[r2SCANh] Sr4Sn5GeO16 [Cm, #8]: cell volume per atom = 14.8 A^3/atom
[r²SCAN] Nb18ZnSi6C5 [C2/m, #12], treated as non-magnetic: cell volume per atom = 14.8 A^3/atom
[r2SCAN+rVV10] Al5Sb3Te3 [P2221, #17]: cell volume per atom = 30.4 A^3/atom
[r2SCAN+U] Fe15Ge8O36 [P-1, #2]: cell volume per atom = 11.2 A^3/atom
[r²SCAN] Zn4OS3 [P-43m, #215]: cell volume per atom = 17.4 A^3/atom
[r²SCAN] wulfenite (lead molybdate): cell volume per atom = 15.0 A^3/atom [observed: volume = 14.90 Å³/atom (diffraction)]
[r²SCAN] VCo4Be3 [P4/mmm, #123]: cell volume per atom = 9.2 A^3/atom
[HSE] Bi2TeO6 [C2/c, #15]: cell volume per atom = 16.1 A^3/atom
[r²SCAN] InRu2O6 [P-3m1]: cell volume per atom = 12.1 A^3/atom
[r2SCAN+rVV10] Zn3In2Se6 [Cm, #8]: cell volume per atom = 25.2 A^3/atom
[r²SCAN] TlSc4Se3 [Cmmm, #65]: cell volume per atom = 21.7 A^3/atom
[r²SCAN] TlZnF3 [Pm-3m, #221]: cell volume per atom = 14.0 A^3/atom
[r²SCAN] Ti2Co21B6 [Fm-3m, #225]: cell volume per atom = 9.8 A^3/atom
[r²SCAN] antiperovskite Ti3TlC: cell volume per atom = 15.3 A^3/atom
[r²SCAN] AlIr2O6 [P42/mnm, #136]: cell volume per atom = 10.0 A^3/atom
[r2SCAN+rVV10] In3SbS2 [Cc, #9]: cell volume per atom = 28.1 A^3/atom
[HSE] BaC4O4 [I4/mcm]: cell volume per atom = 14.1 A^3/atom [observed: volume = 13.94 Å³/atom (diffraction)]
[HSE] BiTa3O9 [P21/m, #11]: cell volume per atom = 13.0 A^3/atom
[r2SCAN+rVV10] 1T-tantalum ditelluride [P-3m1, #164], treated as non-magnetic: cell volume per atom = 27.3 A^3/atom [observed: TaTe2 (C2/m): volume = 26.32 Å³/atom (diffraction)]
[r2SCAN+rVV10] Cd2Sn2Sb3P [C2]: cell volume per atom = 31.8 A^3/atom
[r²SCAN] Y2PtSn [Fm-3m, #225]: cell volume per atom = 24.0 A^3/atom
[rev-vdW-DF2] GaAsSe3 [Cmc21, #36]: cell volume per atom = 23.0 A^3/atom
[HSE] ErCu3S3 [R-3, #148]: cell volume per atom = 17.6 A^3/atom
[r²SCAN] Ce2Ir12Ge7 [P-6, #174]: cell volume per atom = 16.1 A^3/atom
[r²SCAN] WRh3 [P63/mmc]: cell volume per atom = 14.0 A^3/atom [observed: volume = 14.00 Å³/atom (diffraction)]
[r2SCAN+rVV10] CdI2-type nickel ditelluride: cell volume per atom = 22.6 A^3/atom [observed: volume = 22.94 Å³/atom (diffraction)]
[r2SCAN+rVV10] wolframite-type ScTaO4 [P2/c]: cell volume per atom = 11.6 A^3/atom
[r2SCAN+rVV10] Sc3InN2 [P63/mmc]: cell volume per atom = 15.0 A^3/atom
[r²SCAN] Mg2ZnTe3 [Cc]: cell volume per atom = 32.0 A^3/atom
[r2SCAN+rVV10] K2Pb3(CO3)3F2 [P63/mmc]: cell volume per atom = 14.6 A^3/atom [observed: volume = 14.87 Å³/atom (293 K, diffraction)]
[r²SCAN] GdLu3S6 [P21/m, #11]: cell volume per atom = 22.2 A^3/atom [observed: volume = 22.55 Å³/atom (diffraction)]
[r²SCAN] Hf3GeN2 [P63/mmc, #194]: cell volume per atom = 13.9 A^3/atom